Computed values

compound & symmetry & case & functional & remark & result & expt. \\
\hline
CsCl-type CuTi & - & on the lattice of TiRu & AM05+SOC & - & electronic DOS in a window of about ±0.2 eV centered on the Fermi energy 1.075 states/eV per atom; maximum site-projected spin moment 0.547 Bohr magnetons; largest magnitude of the atomic orbital moment μ_L 0.005 Bohr magnetons & - \\
CuInPdY & F4̄3m & - & r²SCAN & - & cell volume per atom 18.7 Å3/atom & - \\
MgB & R-3m & - & r2SCAN-L & - & cell volume per atom 12.4 Å3/atom & - \\
HfMo₃ & P4/mmm & - & GGA-PBEsol & - & lowest zone-center optical phonon frequency (negative if imaginary) 149.9 cm-1; ρ_ph(300 K) in the ab plane 6.112 uOhm cm; ρ_ph(300 K) along c 6.203 uOhm cm; electron-phonon coupling strength λ 0.342; electron mean free path λ (300 K) 11.89 nm & - \\
Ba₃Ga₄Si₄Sr & P6̄m2 & -0.75% uniaxial strain along [0001] & GGA-PBEsol & - & electronic DOS in a window of about ±0.4 eV centered on the Fermi energy 0.458 states/eV per atom; strain energy per atom 0.324 meV/atom; uniaxial normal stress (compression negative) -0.575 GPa & - \\
AgKSSeZn & P1̄ & - & GGA-PBEsol & doubtful: it relaxed to a cell whose proportions differ from the given one's by over 8% & aggregate shear-wave velocity V_S 1.387 km s⁻¹; Debye characteristic temperature from elastic data 159.0 K & - \\
Cd₂MgS₂Se & Imm2 & at 2 GPa & HSE & - & calculated minimum direct energy gap 2.496 eV & - \\
RhSr₂Zn & R3m & - & r²SCAN & - & product of resistivity and electron mean free path along the c direction 19.77 10⁻¹⁶ Ω m² & - \\
Se₃Sr₄Te & I4/mmm & on the lattice of Ba4Se3Te & GGA-PBEsol & without LO-TO splitting & highest optical phonon frequency at Γ 120 cm-1 & - \\
BeCu₂S₄Si & I4̄2m & +2% biaxial strain in the (100) plane & r2SCAN+D4 & without LO-TO splitting & highest optical phonon frequency at Γ 572 cm-1 & - \\
NbV3Ni4 & I4mm & - & DFT-LDA & - & calculated electronic band gap 0.00 eV & - \\
I₂Pb & Pnma & - & GGA-PBEsol & - & cell volume per atom 37.1 Å3/atom & I2Pb (R-3m): volume = 41.84 Å³/atom (diffraction) \\
CaF₆Pd & Fm3̄m & +2% biaxial strain in the (111) plane & GGA-PBEsol & - & cell volume per atom 17.8 Å3/atom & unstrained CaF6Pd (R-3): volume = 14.18 Å³/atom (diffraction) \\
CrTa₃ & Immm & - & GGA-PBEsol & without LO-TO splitting & highest optical phonon frequency at Γ 241 cm-1 & - \\
rhombohedral double perovskite Ba₂BiO₆Ta & - & at 10 GPa & GGA-PBEsol & - & static dielectric constant ε_0 47.7 & - \\
Mn₇Pd & Im3̄m & - & DFT-LDA & - & electronic DOS in a window of about ±0.2 eV centered on the Fermi energy 1.760 states/eV per atom; spin polarization near the Fermi level -43.12 %; maximum site-projected spin moment 3.475 Bohr magnetons & - \\